Experiment gives KCl (Fm-3m) a volume of 30.94 Å³/atom (diffraction). At the PBE level, B1 KCl shows a mean atomic volume of 32 Å³ per atom. According to HSE06@PBE, Cd6S5Se (P3m1, #156) (+1.6% (10-10) biaxial strain) has a calculated energy band gap of 1.5 eV. According to PBEsol, CsRbO (F-43m) (-0.5% biaxial strain in the (001) plane) has a crystallographic density Dx of 4.793 g/cm3, a mean distance to the closest neighbouring atom of 2.976 Å, a shortest O nearest-neighbour distance of 2.976 Å, a maximum distance from O to its first-shell neighbors of 2.976 Å and an ε⊥ (normal to the (001) plane) of 0.116 %. According to HSE06, inverse perovskite Ca3SnO has a calculated smallest direct gap of 0.244 eV. At the PET-MAD-S 1.6 (machine-learned potential) level, AlBNAs (R3m, #160) (remark: without LO-TO splitting) shows a highest phonon wavenumber at q = 0 (without LO–TO splitting) of 923 cm-1. At the r²SCAN level, a 2D form of Ge2BiSb3Te8 (under an in-plane biaxial strain of +2.25%) shows a mean distance to the closest neighbouring atom of 2.972 Å, a geometric thickness (center to center of the outermost atoms) of 11.04 Å, a shortest Bi nearest-neighbour distance of 3.107 Å and a maximum distance from Bi to its first-shell neighbors of 3.213 Å. Measurements on unstrained Mg (P63/mmc) find a volume of 23.24 Å³/atom (diffraction). According to PBEsol, hcp Mg (P6_3/mmc, #194) (+2% (0001) biaxial strain) has a mean atomic volume of 23 Å³ per atom. At the AM05 level, C15 ZrMn2 (Fd-3m) shows a density of electronic states g(E) within roughly 0.2 eV on either side of the Fermi level of 1.137 states/eV per atom, a spin polarisation near the Fermi level of 41.24 % and a maximum local spin moment of 0.858 Bohr magnetons.